Calculated properties

## Fe6Co4PtNi (space group P4mm, #99), Ir on the Co site (site 1 of 4), with 25% iridium
r²SCAN results
lattice constant a: 2.830 Å
lattice constant c: 18.38 Å
mean distance from the doped site to its 8 nearest neighbours: 2.586 Å
change in volume per atom: 3.340 %

## Ti2Ga (space group Cmcm, #63)
r²SCAN+SOC results
remark: doubtful: it includes the strain energy of another functional's geometry
energy of formation: -0.40 eV/atom
measured: Ti2Ga (P63/mmc): formation enthalpy -117 kJ/mol (powder, 298 K, direct synthesis calorimetry)

## Zr2PdNiCu2Ga2 (space group P-4m2, #115), neutral antisite Ni on the Ga sublattice, pure-element reservoirs, 32-atom supercell
GAM results
remark: doubtful: it includes the strain energy of another functional's geometry
defect formation energy: 1.83 eV

## WTiSiC3 (space group P3m1), (11-20) surface, 6.3 Å film
r²SCAN+SOC results
density of states within about 0.2 eV of the Fermi level: 0.333 states/eV per atom

## La2MoO6 (space group I41/acd), Ru substituting for Mo, 1 in 4
vdW-DF2 results
net spin moment of the cell: 2.001 μB
largest spin moment on one atom: 1.064 μB

## CsRbHgF6 (space group P3m1, #156), neutral O interstitial defect, periodic cell with 27 atoms
PBEsol results
density of states within about 0.4 eV of the Fermi level: 0.508 states/eV per atom

## Si4C3Ge (space group Pmc2_1, #26), neutral Ge vacancy, pure-element reservoirs, 32-atom supercell
r²SCAN+D3(BJ) results
defect formation energy: 3.14 eV

## SnBr2 (space group P-3m1, #164), 2D sheet, 1-layer slab
HSE06 results
calculated smallest direct gap: 3.478 eV
measured: bulk SnBr2 (Pnma): band gap 3.4 eV (powder, 300 K, diffuse reflectance)

## Sc3P2 (space group Pnma, #62), As on the P site (8-fold site), with 6.25% arsenic
r²SCAN results
lattice constant a: 6.959 Å
lattice constant b: 3.782 Å
lattice constant c: 14.44 Å
mean distance from the doped site to its 8 nearest neighbours: 2.804 Å
change in volume per atom: 0.519 %

## CaNiSi2 (space group C2/c, #15), As on the Si site (4-fold site), 1/16 substitution
PBEsol results
density of states within about 0.4 eV of the Fermi level: 0.399 states/eV per atom

## LaCe2In2 (space group Imm2, #44)
PET-OMat-S (machine-learned potential) results
bulk modulus: 46 GPa

## Mg2GaAl2 (space group P2/m)
PET-MAD-S 1.6 (machine-learned potential) results
remark: doubtful
lowest optical phonon at the zone centre (negative if imaginary): 58.41 cm⁻¹

## Hf2ZrCoCu2Al3 (space group Amm2)
r²SCAN results
volume: 15.9 Å³/atom

## Nb2WMo6 (space group C2/m), (100) surface, 18.2 Å film
HSEsol results
remark: doubtful: it includes the strain energy of another functional's geometry
surface energy: 3.61 J/m2

## Y2ScGa6 (space group P6/mmm), (10-10) surface, 6.3 Å film
HISS results
density of states within about 0.2 eV of the Fermi level: 0.518 states/eV per atom

## ordered Hf0.25Zr0.75P (space group Pm-3m, #221), neutral Zr vacancy, periodic cell with 32 atoms
r²SCAN results
density of states within about 0.4 eV of the Fermi level: 0.420 states/eV per atom